According to HISS+SOC, CaB2TiO6 (R-3c) has a volume of 10.4 Å³/atom.
At the SevenNet-l3i5 (machine-learned potential) level, Sr2MgCdAl8 (Immm) shows a volume of 22.7 Å³/atom.
According to optB86b-vdW, InZr2S4 (P2/m) has a volume of 25.0 Å³/atom.
At the rev-vdW-DF2 level, MgRh2NiC (P4/mmm) shows a volume of 12.4 Å³/atom.
Experimentally, Ta2SrK2O7 (I4/mmm) at ambient pressure has a volume of 14.42 Å³/atom (diffraction). At the DFT-LDA level, Ruddlesden–Popper Ta2SrK2O7 (pressure: 9 GPa) shows a volume of 12.9 Å³/atom.
At the r2SCAN meta-GGA level, Al4CuAg3 (P4/mmm) shows a volume of 15.7 Å³/atom.
According to r2SCAN+D3(BJ)-ATM+SOC, Sr2Cu3Sn (R-3m) has a volume of 21.1 Å³/atom.
At the PET-OMAD-S+D3(BJ) (machine-learned potential) level, Mg4GeSiO8 (P3m1) shows a volume of 10.5 Å³/atom.
At the DFT (PBEsol) level, ZnGa2SnN4 (I-4) shows a volume of 12.3 Å³/atom.
As measured, unstrained PtS (P42/mmc) has a volume of 18.36 Å³/atom (diffraction). At the GFN1-xTB (tight binding) level, PtS (P42/mmc) (-0.5% uniaxial strain along [100]) shows a volume of 18.6 Å³/atom.
According to MACE-MPA-0 (machine-learned potential), GeSi5 (Imm2) (uniaxial [001] strain of +3%) has a volume of 21.1 Å³/atom.
As measured, unstrained ScVO4 (I41/amd) has a volume of 11.72 Å³/atom (diffraction). At the DFT (PBEsol) level, ScVO4 (P2/c) (-0.8% uniaxial strain along [010]) shows a volume of 10.0 Å³/atom.
At the DFT (PBEsol) level, Pb2MgS2Se (I4/mmm) (pressure: 2 GPa) shows a volume of 23.3 Å³/atom.
According to optB86b-vdW, InAlSb2 (R3m) has a volume of 32.6 Å³/atom.
According to r2SCAN meta-GGA, Pb4Ge3Sn (R3m) has a volume of 33.5 Å³/atom.
According to HSE06 hybrid DFT, AgTiB (Cmcm) has a volume of 12.6 Å³/atom.
At the PET-OMAD-S+D3(BJ) (machine-learned potential) level, RbIBr2 (rubidium dibromoiodate) (R-3m) shows a volume of 33.4 Å³/atom.
According to DFT (PBEsol), Sn2GeSi7 (Imm2) has a volume of 22.8 Å³/atom.
At the r2SCAN meta-GGA level, Zn4HgTe5 (I-4m2) shows a volume of 29.9 Å³/atom.
According to r2SCAN+SOC, Mo2BSn (P63/mmc) has a volume of 15.0 Å³/atom.
According to r2SCAN+SOC, AuCaSrBa2 (P4/mmm) has a volume of 49.6 Å³/atom.
According to PET-MAD-S 1.6 (machine-learned potential), PbZrF6 (lead hexafluorozirconate) (Fm-3m) has a volume of 22.5 Å³/atom.
According to SevenNet-l3i5 (machine-learned potential), NiMg2N2 (C2/m) has a volume of 12.3 Å³/atom.
In experiments on LaRuSi (P4/nmm), the volume is 20.92 Å³/atom (diffraction). At the r2SCAN meta-GGA level, LaRuSi (P4/nmm) shows a volume of 21.6 Å³/atom.
At the rVV10 level, GeClF (Pnma) shows a volume of 19.6 Å³/atom.
At the r2SCAN meta-GGA level, RuCaBa2O6 (I4/m) (remark: not the ground state; doubtful) shows a volume of 14.5 Å³/atom.
When LiI (Fm-3m) is measured, the volume is 27.00 Å³/atom (diffraction). According to DFT (PBEsol), LiI (P63mc) has a volume of 31.8 Å³/atom.
When CuYS2 (Pnma) is measured, the volume is 21.06 Å³/atom (diffraction). According to DFT (PBEsol), CuYS2 (Pnma) has a volume of 19.5 Å³/atom.
At the r2SCAN+D3(BJ) level, AuLiCs2F6 (I4/mmm) shows a volume of 17.1 Å³/atom.
At the rVV10 level, Ni3CoF4Br4 (Cm) (remark: not the ground state) shows a volume of 18.6 Å³/atom.
According to r2SCAN meta-GGA, Pb2Ge3 (R-3m) has a volume of 29.0 Å³/atom.
According to vdW-DF2, AuScSe2 (R-3m) has a volume of 28.9 Å³/atom.